Simulation summary

PBEsol gives H$_8$N$_2$ClF (space group F$\bar{4}$3m) (at 2.5 gigapascals) a calculated band gap of 5.88 eV.
optPBE-vdW predicts that PNO$_2$F$_6$ (space group C2/m) (at 1 gigapascals) has a V/N of 11.5 Å^3/atom.
PBEsol predicts that V$_2$Ga$_3$ (space group P$\bar{1}$) (remark: doubtful: it relaxed to a cell whose proportions differ from the given one's by over 8%) has an average DOS within approximately ±0.2 eV of the Fermi level of 0.435 states/eV per atom.
RS-DDH gives SnAt2 (space group P63mc) a calculated direct gap E$_g$,dir of 1.558 eV.
HLE16 gives Pb$_2$Ti$_3$O$_8$ (space group C2/m) an electron band mass of 1.94 m₀.
PBEsol gives Ba2SrZr2HfO9 (space group P-3m1) an electron band mass of 0.48 m₀.
PET-OMat-S (machine-learned potential) gives TiIr$_2$Ga (space group I4/mmm) a V/N of 14.6 Å^3/atom.
SevenNet-0 (machine-learned potential) gives YNiSi (space group I4$_1$md) a V/N of 18.1 Å^3/atom.
HSE06 gives CuAg$_2$N (space group C2/m) (remark: doubtful: it includes the strain energy of another functional's geometry) a formation energy from the elements of 0.81 eV/atom.
PBEsol gives La4CoBi2 (space group I4/mmm) a bulk modulus B$_0$ of 55 GPa.
PBEsol predicts that TaVAl$_6$ (space group Cmmm) (under biaxial strain of +2% in the (010) plane, other dimensions fixed) has an average DOS within approximately ±0.4 eV of the Fermi level of 0.275 states/eV per atom, an energy difference ΔE with respect to the unstrained lattice of 12.43 meV/atom and an average in-plane stress (tensile positive) of 6.322 GPa.
PBEsol gives copper indium diselenide (CuInSe$_2$) (space group R$\bar{3}$m) a V/N of 19.6 Å^3/atom. In experiments on CuInSe2 (I-42d), the volume is 24.29 Å³/atom (diffraction).